When ZrVC₂ (space group P4/mmm) is calculated with PET-OMat-S (machine-learned potential), the compression modulus is 237 GPa. We ran rev-vdW-DF2 on molybdenum trioxide-II (space group P2₁/m) (+0.5% uniaxial strain along [010]) and found that its a is 3.897 Å, its length of lattice vector b is 3.721 Å, its unit-cell parameter c is 7.238 Å, its density is 4.682 g/cm³, its average nearest-neighbor distance is 1.771 Å and its minimum first-shell distance around Mo is 1.684 Å. Experimentally, MoO3 (P21/m) has a = 3.954, b = 3.687, c = 7.095 Å (on the paper's own axes). Experimentally, unstrained MoO3 (molybdite, Pnma) has a density of 4.72 g/cm³ (calculated from X-ray cell).